Simulation summary

## Sn₅O₆ (space group P2₁/c, No. 14)
HSE06 results
theoretical smallest direct gap: 2.25 eV
theoretical band gap with SOC: 2.12 eV

## RbScTe₂ (space group R3̄m, No. 166)
r2SCANh results
theoretical smallest direct gap: 2.09 eV
theoretical band gap with SOC: 1.33 eV
density: 4.66 g/cm^3
energy relative to competing phases: 8 meV per atom

## IrOsSbTeS2 (space group P21)
HSE06 results
theoretical smallest direct gap: 1.69 eV
theoretical band gap with SOC: 1.11 eV

## Ba₅Pa₄O₁₅ (space group P3̄c1, No. 165)
HSE06 results
theoretical smallest direct gap: 4.60 eV

## antiperovskite Sr3SbN (space group Pm-3m)
HSE06 results
theoretical smallest direct gap: 0.95 eV
theoretical band gap with SOC: 0.86 eV
measured: optical gap = 1.15 eV (at an unstated temperature, by diffuse reflectance, on a powder), band gap = 1.15 eV (powder, diffuse reflectance)

## Hg₂BeF₄ (space group P2/c, No. 13)
HSE06 results
theoretical smallest direct gap: 3.39 eV
theoretical band gap with SOC: 2.94 eV

## Y2GaIrW2O12 (space group P21)
HSE06 results
theoretical smallest direct gap: 2.43 eV

## Si₂P₃H (space group Cc, No. 9)
HSE06 results
theoretical smallest direct gap: 2.13 eV

## GaAlN₂ (space group Pmc2₁, No. 26)
HSE06 results
theoretical smallest direct gap: 4.42 eV

## tin disulfide (space group R3̄m, No. 166)
HSE06+D3 results
theoretical smallest direct gap: 2.52 eV
theoretical band gap with SOC: 2.16 eV
density: 4.65 g/cm^3
energy relative to competing phases: -81 meV per atom
measured: SnS2 (CdI2 type, P-3m1): smallest direct gap = 2.88 eV (single crystal, forbidden direct transitions, optical absorption); SnS2 (P-3m1): band gap = 2.17 eV; SnS2 (berndtite, P-3m1): density = 4.5 g/cm³ (synthetic)

## Nb₂WO₈ (space group Pmn2₁, No. 31)
HSE06 results
theoretical smallest direct gap: 4.09 eV

## CsIn₂Te₄ (space group C2/m, No. 12)
HSE06 results
theoretical smallest direct gap: 1.61 eV

## cubic scandium oxide
HSE06 results
theoretical smallest direct gap: 5.72 eV
density: 3.86 g/cm^3
energy relative to competing phases: -975 meV per atom
measured: band gap = 6.3 eV, density = 3860 kg/m³ (cubic)

## samarium aluminate perovskite
HSE06 results
remark: 4f levels left out
theoretical smallest direct gap: 6.21 eV
theoretical band gap with SOC: 6.17 eV

## LaNb7O12 (space group P21/c)
HSE06 results
theoretical smallest direct gap: 1.21 eV
theoretical band gap with SOC: 1.20 eV

## YNb3O6 (space group P6322)
HSE06 results
theoretical smallest direct gap: 2.20 eV